formula & space group & theory & remark & V/N [Å^3/atom] & lab value \\
\hline
CdSnSbBi & R3m, #160 & PET-MAD-S 1.6 (machine-learned potential) & - & 37 & - \\
L12 FeNi3 & Pm-3m & PBE & - & 11 & volume = 11.14 Å³/atom (diffraction) \\
NiSn & Pnma, #62 & PBEsol & - & 16 & NiSn (P63/mmc): volume = 18.18 Å³/atom (diffraction) \\
HfTaNbC3 & Imm2 & PET-OMat-S (machine-learned potential) & - & 12 & - \\
YNiAl & P$\bar{6}$2m, #189 & MACE-MPA-0 (machine-learned potential) & - & 18 & - \\
GeSi$_{3}$ & Pmma, #51 & r2SCAN & - & 21 & - \\
Ta3NbS8 & P-3m1 & rVV10 & - & 20 & - \\
Ga2AlAsSb2 & Imm2 & PET-MAD-S 1.6+D3(BJ) (machine-learned potential) & - & 26 & - \\
WN & P6$_{3}$mc, #186 & PET-MAD-S 1.6 (machine-learned potential) & - & 12 & WN (P-6m2): volume = 10.23 Å³/atom (diffraction) \\
alpha-Na$_{2}$MgPb & - & PET-OMAD-S (machine-learned potential) & - & 28 & volume = 28.75 Å³/atom (293 K, diffraction) \\
TaAg4W3 & Im-3m & EAM (force field) & - & 17 & - \\
AlGaAs2 & P3m1 & GFN1-xTB (tight binding) & - & 23 & - \\
Al2 Ga1 In1 Sb4 & #8 & r2SCAN & - & 31 & - \\
Hf$_{2}$NiCu & Amm2, #38 & CHGNet 0.3.0 (machine-learned potential) & doubtful: it relaxed to a cell whose proportions differ from the given one's by over 8% & 17 & - \\
W3Ta3B2P2 & Amm2 & PBE & - & 13 & - \\
alpha-Sr2VO4 & I4/mmm & PBE & - & 13 & volume = 13.22 Å³/atom (diffraction) \\
HfTa2Si6 & C222 & SevenNet-l3i5 (machine-learned potential) & - & 15 & - \\
InAlPSb & R3m & SevenNet-l3i5 (machine-learned potential) & - & 29 & - \\
SnScInSe$_{4}$ & F222, #22 & PBEsol & - & 25 & - \\
CoNiPt2 & I4/mmm & EAM (force field) & - & 13 & - \\
ZrBeSi & P6$_{3}$/mmc, #194 & PET-OMat-S (machine-learned potential) & - & 15 & - \\
Si$_{3}$CGe$_{2}$ & I$\bar{4}$m2, #119 & PET-MAD-S 1.6 (machine-learned potential) & - & 18 & - \\
Al$_{3}$GaSbAs$_{3}$ & R3m, #160 & PET-OMAD-S (machine-learned potential) & - & 24 & - \\
GeBi$_{2}$S$_{2}$Te$_{2}$ & R$\bar{3}$m, #166 & MACE-MPA-0 (machine-learned potential) & - & 28 & - \\